First-principles data

crystal & symmetry & system & functional & remark & result & measured \\
\hline
C$_{2}$PtRb$_{2}$ & P$\bar{3}$m1, no. 164 & +3% (0001) biaxial strain, out-of-plane dimension fixed & DFT (PBEsol) & doubtful & hole mass (harmonic mean over directions) 0.436 m_e & - \\
CsAu & Pm-3m & -3.6% uniaxial strain along [001], other dimensions held & PBEsol+D3 & - & hole mass (harmonic mean over directions) 0.098 m_e & - \\
rorisite (CaClF) & - & - & DFT (PBEsol) & doubtful & hole mass (harmonic mean over directions) 1.467 m_e & - \\
CdTe$_{2}$Zn & P$\bar{4}$m2, no. 115 & - & DFT (PBEsol) & - & hole mass (harmonic mean over directions) 0.155 m_e; shear modulus (Hill average) 18.15 GPa; Young's modulus (Hill average) 48.05 GPa; elastic constant C11 73.58 GPa; elastic constant C12 24.05 GPa & - \\
wurtzite CdS & P6$_{3}$mc, no. 186 & - & DFT (PBEsol) & - & hole mass (harmonic mean over directions) 0.310 m_e; shear modulus (Hill average) 17.19 GPa; Young's modulus (Hill average) 47.16 GPa; elastic constant C11 85.50 GPa; elastic constant C12 52.36 GPa & hole mass 0.8 m_e (300 K), shear modulus 15 GPa (hexagonal, polycrystal, 293 K), Young's modulus 41 GPa (polycrystal, 298 K), C11 90.7 GPa, C12 58.1 GPa (hexagonal, single crystal, constant electric field) \\
CdMg$_{2}$N$_{2}$ & P$\bar{3}$m1, no. 164 & - & DFT (PBEsol) & doubtful & hole mass (harmonic mean over directions) 1.307 m_e & - \\
AlAs$_{3}$Ga$_{2}$ & I$\bar{4}$m2, no. 119 & +2.25% axial strain in the [100] direction & DFT (PBEsol) & - & hole mass (harmonic mean over directions) 0.112 m_e; energy relative to the unstrained cell 3.705 meV/atom; uniaxial stress, positive in tension 2.307 GPa & - \\
Sc2GaN3 & I4/mmm & -3% uniaxial strain along [001] & DFT (PBE) & - & hole mass (harmonic mean over directions) 0.363 m_e & - \\